{"compound": "Tm2Te5O13", "space_group": "P-1", "method": "DFT-HSE06", "remark": "4f levels left out", "calculated minimum direct energy gap [eV]": 4.29, "calculated SOC-corrected band gap [eV]": 4.12}
{"compound": "2H-LiTaS2", "space_group": "P63/mmc", "method": "r2SCANh", "calculated minimum direct energy gap [eV]": 2.21, "calculated SOC-corrected band gap [eV]": 1.23, "ρ [g cm⁻³]": 6.72, "energy relative to competing phases [meV/atom]": -57}
{"compound": "NbFeSb", "space_group": "F-43m", "method": "DFT-HSE06", "calculated minimum direct energy gap [eV]": 2.12, "calculated SOC-corrected band gap [eV]": 1.25, "observed": "band gap 0.41 eV (room-temperature FTIR reflectance)"}
{"compound": "YbO", "space_group": "Fm-3m", "method": "DFT-HSE06", "calculated minimum direct energy gap [eV]": 0.75, "observed": "YbO (Fm-3m): band gap 0.25 eV (film, optical absorption)"}
{"compound": "CdAu2GeTeSe3", "space_group": "Cm", "method": "DFT-HSE06", "calculated minimum direct energy gap [eV]": 0.44, "calculated SOC-corrected band gap [eV]": 0.41}
{"compound": "ordered CuGaTe0.5S1.5", "space_group": "C2", "method": "DFT-HSE06", "calculated minimum direct energy gap [eV]": 1.81}
{"compound": "BiMnVO5", "space_group": "P-1", "method": "DFT-HSE06", "calculated minimum direct energy gap [eV]": 2.91, "observed": "band gap 1.8 eV (powder, diffuse reflectance)"}
{"compound": "Ga5As3Te3", "space_group": "Pmm2", "method": "DFT-HSE06", "calculated minimum direct energy gap [eV]": 0.35}
{"compound": "ordered BeGe0.5Si0.5As2", "space_group": "I-4", "method": "r2SCAN+rVV10", "calculated minimum direct energy gap [eV]": 1.35}
{"compound": "Na2VO3", "space_group": "Pnma", "method": "DFT-HSE06", "calculated minimum direct energy gap [eV]": 3.67}
{"compound": "Ba2WO3F4", "space_group": "Cc", "method": "r2SCAN+rVV10", "calculated minimum direct energy gap [eV]": 4.25}
{"compound": "LiGaS2", "space_group": "I-42d", "method": "r2SCAN+rVV10", "calculated minimum direct energy gap [eV]": 3.63, "observed": "LiGaS2 (orthorhombic Pna21): band gap 4.15 eV (single crystal, optical absorption)"}
{"compound": "Ca6N3HCl2", "space_group": "P-3m1", "method": "DFT-HSE06", "calculated minimum direct energy gap [eV]": 3.27}
{"compound": "BaZnO2", "space_group": "Cmcm", "method": "DFT-HSE06", "calculated minimum direct energy gap [eV]": 3.87, "calculated SOC-corrected band gap [eV]": 3.87}
{"compound": "Sr2GdMoO6", "space_group": "P21/c", "method": "r2SCAN+U", "calculated minimum direct energy gap [eV]": 1.11, "calculated SOC-corrected band gap [eV]": 1.00}
{"compound": "LiGaSe2", "space_group": "Pna2_1", "method": "DFT-HSE06", "calculated minimum direct energy gap [eV]": 3.26, "observed": "band gap 3.13 eV (295 K, optical transmittance)"}
{"compound": "pyrochlore Ho2Mn2O7", "method": "DFT-HSE06", "remark": "4f levels left out", "calculated minimum direct energy gap [eV]": 2.77}
{"compound": "Cd4BeTe5", "space_group": "R3m", "method": "DFT-HSE06", "calculated minimum direct energy gap [eV]": 1.78}
{"compound": "CaSb2F12", "space_group": "P-4m2", "method": "HSE06+D3", "calculated minimum direct energy gap [eV]": 7.59, "calculated SOC-corrected band gap [eV]": 7.53, "ρ [g cm⁻³]": 3.47, "energy relative to competing phases [meV/atom]": 85}
{"compound": "BeZnSn2As4", "space_group": "I-42m", "method": "DFT-HSE06", "calculated minimum direct energy gap [eV]": 0.94, "calculated SOC-corrected band gap [eV]": 0.70, "ρ [g cm⁻³]": 5.35, "energy relative to competing phases [meV/atom]": 4}
{"compound": "Cu2P7", "space_group": "C2/m", "method": "DFT-HSE06", "calculated minimum direct energy gap [eV]": 1.28}
{"compound": "HgGa4As4Se", "space_group": "R3m", "method": "DFT-HSE06", "calculated minimum direct energy gap [eV]": 0.99}
{"compound": "Ga4Al2O9", "space_group": "P-3c1", "method": "DFT-HSE06", "calculated minimum direct energy gap [eV]": 5.73, "ρ [g cm⁻³]": 5.72, "energy relative to competing phases [meV/atom]": 27}
{"compound": "Mg2Nb2O7", "space_group": "P2_1/c", "method": "DFT-HSE06", "calculated minimum direct energy gap [eV]": 5.51}